Task: estimate the r2SCAN meta-GGA result for orthorhombic Au2PbP2 (space group No. 63).
Answer: modulus of rigidity 31 GPa and elastic modulus 83 GPa

Q: What does r²SCAN+rVV10 give for Ruddlesden–Popper Cs2SnI2Cl2 (space group No. 139)?
A: The crystallographic density Dx is 4.06 g cm⁻³, the E_compound − E_competing phases is -8 meV/atom and the E_coh per atom is 3.11 eV/atom.

Task: estimate the r²SCAN+rVV10 result for tetragonal TlAg2EuTe4 (space group No. 99).
Answer: crystallographic density Dx 7.86 g cm⁻³, E_compound − E_competing phases -16 meV/atom, E_coh per atom 3.27 eV/atom and DOS(EF) 0.56 per eV per atom

Task: estimate the r2SCAN meta-GGA result for cubic Y4Pt7Ge6 (space group No. 229).
Answer: enthalpy of formation -1.0 eV/atom

Measurements on BaGe6 (Cmcm) find a volume of 22.73 Å³/atom (293 K, diffraction).
Q: What does r2SCAN meta-GGA give for BaGe6 (space group R-3c)?
A: The volume is 25 Å³ per atom.

Q: What does DFT (PBE) give for tetragonal CrMnCo4Si2 (space group No. 123)?
A: The enthalpy of formation is -0.4 eV/atom.

Q: What does DFT (PBE) give for Cs2Hg2MnS4 (space group I-4)?
A: The enthalpy of formation is -0.6 eV/atom.

Q: What does r2SCAN meta-GGA give for tetragonal GdRhSi3 (space group No. 107)?
A: The net magnetization is 0.0 μB per atom.

Q: What does DFT (PBE) give for tetragonal Hf2Au (space group No. 139)?
A: The crystallographic density Dx is 14.85 g cm⁻³, the E_compound − E_competing phases is -75 meV/atom, the E_coh per atom is 5.73 eV/atom and the DOS(EF) is 0.37 per eV per atom.

Task: estimate the r2SCAN meta-GGA result for tetragonal BaMn2Bi2 (space group No. 139).
Answer: enthalpy of formation -0.5 eV/atom

Task: estimate the r2SCAN meta-GGA result for Li2Zn3O4 (space group P-4m2).
Answer: crystallographic density Dx 4.79 g cm⁻³, E_compound − E_competing phases 28 meV/atom and E_coh per atom 3.84 eV/atom

Q: What does PBEsol+DMFT at 600 K give for orthorhombic thallium manganese trichloride (space group No. 62)?
A: The DMFT magnetic-ion character of the band-edge states (lesser of the two edge values, 0 if there is no gap or a broad band defines it) is 5 % and the mean long-time local moment on manganese in dynamical mean-field theory is 4.9 μB.

Task: estimate the r²SCAN+rVV10 result for Heusler NdAu2In.
Answer: energy released on N2 uptake 1.98 eV per molecule

Task: estimate the r2SCAN meta-GGA result for monoclinic scandium orthoniobate (space group No. 12).
Answer: crystallographic density Dx 4.08 g cm⁻³, E_compound − E_competing phases 21 meV/atom and E_coh per atom 6.98 eV/atom

Q: What does HSE06 hybrid DFT give for orthorhombic RbAuO2 (space group No. 63)?
A: The net magnetization is 0.0 μB per atom.

Q: What does r²SCAN+rVV10 give for tetragonal Ba2BiF (space group No. 129)?
A: The net magnetization is 0.0 μB per atom.